According to DFT (LDA), orthorhombic MgSiPAs [I2₁2₁2₁, no. 24] has a theoretical electronic band gap of 1.30 eV.
At the PBEsol0+SOC level, monoclinic Cd₂MgSTe₂ [C2, no. 5] shows a theoretical electronic band gap of 1.64 eV.
According to DFT-HSE06, monoclinic Pb₅MgSSe₅ [P2/m, no. 10] (+3% biaxial strain in the (001) plane) has a theoretical electronic band gap of 0.74 eV.
At the DFT-HSE06 level, tetragonal titanium ditelluride [I4/mmm, no. 139] shows a theoretical electronic band gap of 0.00 eV. As measured, TiTe2 (P-3m1) has a band gap of 0 eV (metallic, no gap).
At the DFT-HSE06 level, rhombohedral Sn₂LiNaCl₆ [R3, no. 146] shows a theoretical electronic band gap of 4.58 eV.
According to DFT-HSE06, monoclinic In₂Ir [C2/m, no. 12] has a theoretical electronic band gap of 0.00 eV.
According to r2SCAN+D4, tetragonal Ca₃SbBrCl₂ [P4/mmm, no. 123] has a theoretical electronic band gap of 2.02 eV.
According to r2SCAN+SOC, eta-Ti₃N₂ has a theoretical electronic band gap of 0.00 eV.